First-principles data

When wurtzite AlN with In on 4.17% of the cation sites (stress-free, one quasi-random Al46In2N48 cell) is calculated with PBEsol (remark: not checked against measurements), the cell length a is 3.129 angstrom and the cell length c is 5.017 angstrom. When zinc- and silicon-codoped wurtzite Al₀.₆₇Sc₀.₃₃N, with 8.33% and 8.33% of cation sites occupied, respectively (no applied stress, one SQS realization with cell contents Al₂₄Sc₁₆Si₄Zn₄N₄₈) is calculated with PBEsol (remark: not checked against measurements), the cell length a is 3.259 angstrom and the cell length c is 5.003 angstrom. We ran HSE06 on zinc- and molybdenum-codoped wurtzite GaN, with 6.25% and 2.08% of cation sites occupied, respectively (no applied stress, one SQS realization with cell contents Ga₄₄Zn₃MoN₄₈) (remark: not checked against measurements) and found that its cell length a is 3.197 angstrom and its cell length c is 5.189 angstrom. We ran r2SCAN+rVV10 on polar orthorhombic Hf₀.₅Zr₀.₅O₂ (space group 29) with a cation-site Ge fraction of 6.25% (film orientation (111), +1% biaxial strain, Hf₁₅Zr₁₅Ge₂O₆₄ simulation cell, one quasi-random structure) (remark: not checked against measurements) and found that its cell length a is 5.309 angstrom, its cell length b is 5.029 angstrom and its cell length c is 5.059 angstrom. When wurtzite Al0.67Sc0.33N with Ca on 6.25% of the cation sites and compensating vacancies on 2.08% of the N sites (stress-free, one quasi-random Al29Sc16Ca3N47 cell) is calculated with PBEsol (remark: not checked against measurements), the cell length a is 3.323 angstrom and the cell length c is 4.945 angstrom. When H-phase Ti₂AlN is calculated with RPBE, the cell length a is 3.0131 angstrom and the cell length c is 13.7405 angstrom. In experiments on it, a = 2.994, c = 13.61 Å (H phase, hexagonal). When zinc blende GaN with Mg on 12.5% of the cation sites and Hf on 12.5% of the cation sites (stress-free, one quasi-random Ga36Mg6Hf6N48 cell) is calculated with r2SCAN+rVV10 (remark: not checked against measurements), the cell length a is 4.570 angstrom. When orthorhombic BaIrIn₂ (Cmcm, orthorhombic) (cell edges ordered a < c < b) is calculated with r2SCAN, the cell length a is 4.470 angstrom, the unit cell dimension b is 11.672 angstrom and the cell length c is 8.072 angstrom. In experiments on it, a = 4.433, b = 11.513, c = 8.06 Å (diffraction, on the paper's own axes). When polar orthorhombic (Pca21) ZrO₂ with Sb on 18.8% of the cation sites and compensating vacancies on 4.69% of the O sites (no applied stress, one SQS realization with cell contents Zr₂₆Sb₆O₆₁) is calculated with LDA (remark: not checked against measurements), the cell length a is 5.281 angstrom, the cell length b is 5.056 angstrom and the cell length c is 5.086 angstrom. When polar orthorhombic (Pca21) ZrO₂ with Be on 3.12% of the cation sites and compensating vacancies on 1.56% of the O sites (film orientation (001), -2% biaxial strain, Zr₃₁BeO₆₃ simulation cell, one quasi-random structure) is calculated with r2SCAN+rVV10 (remark: not checked against measurements), the cell length a is 5.164 angstrom, the cell length b is 4.976 angstrom and the cell length c is 5.143 angstrom. We ran PBEsol on Ca/V co-doped zinc-blende AlN (25% Ca and 12.5% V, as fractions of cation sites) (no applied stress, one SQS realization with cell contents Al₃₀Ca₁₂V₆N₄₈) (remark: not checked against measurements) and found that its cell length a is 4.583 angstrom. We ran PBEsol on magnesium- and molybdenum-codoped wurtzite GaN, with 12.5% and 4.17% of cation sites occupied, respectively (no applied stress, one SQS realization with cell contents Ga₄₀Mg₆Mo₂N₄₈) (remark: not checked against measurements) and found that its cell length a is 3.220 angstrom and its cell length c is 5.200 angstrom. When wurtzite AlN doped with Zr (6.25% of cation sites), charge-compensated by cation vacancies (2.08% of cation sites) (film orientation (0001), -3% biaxial strain, Al₄₄Zr₃N₄₈ simulation cell, one quasi-random structure) is calculated with LDA (remark: not checked against measurements), the cell length a is 3.040 angstrom and the cell length c is 5.030 angstrom. When polar orthorhombic (Pca21) HfO2 with Ca on 3.12% of the cation sites and compensating vacancies on 1.56% of the O sites ((001) film at +2% biaxial strain, one quasi-random Hf31CaO63 cell) is calculated with r2SCAN+rVV10 (remark: not checked against measurements), the cell length a is 5.340 angstrom, the cell length b is 5.122 angstrom and the cell length c is 5.006 angstrom. When wurtzite Al₀.₉₅₄B₀.₀₄₆N, 180° domain wall, (21-30) wall plane (stepped IDB* (a kink each 2½ cells), propagating through movement of those kinks, one randomly drawn configuration (216 sites)) is calculated with r2SCAN+rVV10, the a-axis lattice constant of the single-domain state is 3.080 angstrom and the unit-cell parameter c in the single-domain state is 4.937 angstrom. When rutile-type TiO₂ with 1 substitutional N on the O sublattice and 1 interstitial H per 16-formula-unit cell (energetically most favorable arrangement found, stress-free monoclinic cell (Cm), referred to ideal rutile axes with a ≤ b) is calculated with r2SCAN+rVV10 (remark: not checked against measurements; the rutile cell can't hold a distortion that may lower it), the a-axis length is 4.565 angstrom, the unit-cell dimension b is 4.627 angstrom, the unit-cell dimension c is 2.955 angstrom, the volume per f.u. is 31.21 Å3 and the greatest deviation of any interaxial angle from 90° is 0.1 °.